Simulation summary

orthorhombic RhGdSi (Pnma)
functional: r2SCAN meta-GGA
magnetic moment per atom: 0.00 μB/atom

monoclinic sodium tetratungstate (Na2W4O13) (C2/m)
functional: r2SCAN meta-GGA
band-gap shift per unit pressure: -7.7 meV/GPa
computed band gap volume deformation potential: 0.45 eV
computed slope of the minimum direct gap vs. ln(V/V0): 1.34 eV
bulk modulus B: 58.1 GPa

orthorhombic InMn2O5 (Pbam)
functional: r2SCAN+U
nearest-neighbour bond length d(Mn–O): 1.86 Å
nearest-neighbour bond length d(In–O): 2.14 Å

monoclinic C11H11NO5Zn (P2_1)
functional: r2SCAN+rVV10
b-axis electron effective mass: 11 mₑ
electron effective mass me* at 14° from c: 22 mₑ

monoclinic PaIBr (C2/m)
functional: r2SCAN+rVV10
mean atoms-in-molecules (AIM) basin volume for Pa: 25.1 Å^3
mean atoms-in-molecules (AIM) basin volume for I: 38.0 Å^3
mean atoms-in-molecules (AIM) basin volume for Br: 30.4 Å^3

NaBr·H2O (Pmma)
functional: r2SCAN+rVV10
electron effective mass along c: 0.36 mₑ
a-axis electron effective mass: 0.41 mₑ
b-axis electron effective mass: 0.42 mₑ

triclinic C14H14F6N2O6S2 (P-1)
functional: r2SCAN+rVV10
mean atomic volume: 10.1 Å³/atom
experiment: volume 10.87 Å³/atom (173 K, diffraction)

tetragonal Mg3Sc2Y (P4/mmm)
functional: r2SCAN meta-GGA
saturation magnetisation μ_0M_s: 0.023 T
P(EF): 3 %

Li7TcO6 (R3)
functional: r2SCAN meta-GGA
nearest-neighbour bond length d(Li–O): 1.86 Å
nearest-neighbour bond length d(Tc–O): 1.96 Å

SrGe2O5 (Cmce)
functional: r2SCAN meta-GGA
computed direct band gap: 2.97 eV

orthorhombic Ti4PN2 (Cmcm)
functional: r2SCAN meta-GGA
occupation n_3d per Ti atom: 2.8
occupied Ti 3d band center relative to the Fermi level: -2.75 eV
occupation n_3p per P atom: 3.8
occupied P 3p band center relative to the Fermi level: -4.64 eV
occupation n_2p per N atom: 4.2
occupied N 2p band center relative to the Fermi level: -5.35 eV

monoclinic BiRhSr4 (C2/c)
functional: r2SCAN meta-GGA
magnetic moment per atom: 0.03 μB/atom